Simulation summary

rMS-RPBEl run on SnPb2S3 in Pmmn, (010) facet, film 18.6 angstroms in thickness finished: calculated smallest direct gap = 1.354 eV
r2SCAN run on Pd5Sc4Y in P4/mmm, substitutional platinum on the palladium site (site 2 of 3), 1 of 20 replaced finished: substitution energy = -0.88 eV
r2SCAN+SOC run on RhMoNb14 in P4/mmm, substitutional tungsten on the niobium site (site 1 of 5), 1 of 28 replaced (remark: doubtful: it includes the strain energy of another functional's geometry) finished: substitution energy = 0.01 eV
HSE06 run on CuBa2O3 in Immm, substitutional molybdenum on the copper site, 1 of 5 replaced (remark: doubtful: it includes the strain energy of another functional's geometry) finished: substitution energy = -3.05 eV
HSE06 run on Co3Sn7 in Im-3m, Sb substituting for Sn (7-fold site), 1 in 28 finished: density of states within about 0.4 eV of the Fermi level = 0.297 states/eV per atom
HISS run on SrTl2O2 in R-3m, sheet, 1 layer finished: calculated band gap = 3.30 eV
PBEsol run on GaNi6Mn in P4/mmm, substitutional iron on the manganese site, 1 of 4 replaced finished: lattice constant a = 3.522 Å, lattice constant c = 6.986 Å, mean distance from the doped site to its 12 nearest neighbours = 2.465 Å, change in volume per atom = -0.155 %
r2SCAN run on C15 NbCr2 in Fd-3m, Pd substituting for Cr, 1 in 16 finished: substitution energy = 0.19 eV
SevenNet-l3i5+D3(BJ) (machine-learned potential) run on orthorhombic SiSe2, substitutional manganese on the silicon site, 1 of 12 replaced finished: substitution energy = 0.80 eV
HSE06 run on Y2AgGa9 in P4/mmm, neutral Ga vacancy (site 1 of 4), 24-atom cell finished: density of states within about 0.4 eV of the Fermi level = 0.295 states/eV per atom
PBEsol run on WTaO4 in Pmn21 finished: formation energy = -2.28 eV per atom
HISS run on CdZn4S5 in Imm2, (010) surface, 9.6 Å film finished: calculated band gap = 3.67 eV; vs observed: CdZn4S5 (alloy, F-43m): band gap = 3.25 eV (film, 190 nm, optical absorption)
r2SCAN run on In2CuAu6 in P42/mnm finished: density of states within about 0.4 eV of the Fermi level = 0.241 states/eV per atom
mTASK run on AlNi3 in P63/mmc, (0001) facet, film 8.1 angstroms in thickness finished: magnetic moment = 0.35 μB per atom
r2SCAN run on Pd8Au in I4/mmm, neutral Au-on-Pd antisite (next to 2 Au and 10 Pd), 27-atom cell, Au-rich finished: formation energy = -0.21 eV
r2SCAN run on ordered Cd0.4Zn0.6S0.2Se0.8 in C2, substitutional magnesium on the zinc site (next to 1 S and 3 Se), 1 of 9 replaced finished: lattice constant a = 12.96 Å, lattice constant b = 5.828 Å, lattice constant c = 9.132 Å, mean distance from the doped site to its 4 nearest neighbours = 2.531 Å, change in volume per atom = 0.994 %
r2SCAN+D3(BJ)-ATM run on Al3Ga3P4As2 in Cm, neutral gallium vacancy defect (site 3 of 3), 36-site supercell (remark: doubtful: the moment doesn't fit the electron count, so bands are partly filled on this k-mesh) finished: net spin moment of the cell = 1.222 μB, largest spin moment on one atom = 0.361 μB
PET-OMat-S (machine-learned potential) run on Sn3Rh2RuMg3 in P-62m finished: shear modulus (Hill average) = 41.55 GPa, Young's modulus (Hill average) = 109.6 GPa, elastic constant C11 = 174.7 GPa, elastic constant C12 = 102.2 GPa, elastic constant C13 = 66.58 GPa, elastic constant C33 = 119.7 GPa
r2SCAN run on CrIrSc2O8 in Cmmm, substitutional chlorine on the oxygen site (next to 1 Cr and 2 Sc), 12.5% Cl substitution (remark: doubtful) finished: lattice constant a = 7.008 Å, lattice constant b = 6.608 Å, lattice constant c = 6.227 Å, mean distance from the doped site to its 3 nearest neighbours = 2.375 Å, change in volume per atom = 8.580 %
OFR2 run on AuIn3 in Fm-3m finished: formation energy = 0.01 eV per atom
LDA run on Co3Fe3Cr2Mn3Si5 in R3m (remark: doubtful) finished: magnetic moment = 0.51 μB per atom
WC run on Mo2HfO8, neutral molybdenum vacancy defect in a sheet, 33-atom host supercell, chemical potentials taken from the elemental phases (remark: doubtful: it includes the strain energy of another functional's geometry) finished: formation energy = 11.85 eV
SevenNet-l3i5 (machine-learned potential) run on TaNbWMo3 in P21/m finished: formation energy = -0.11 eV per atom
r2SCAN run on D0c AlPt3 finished: lattice constant a = 5.471 Å, lattice constant c = 7.885 Å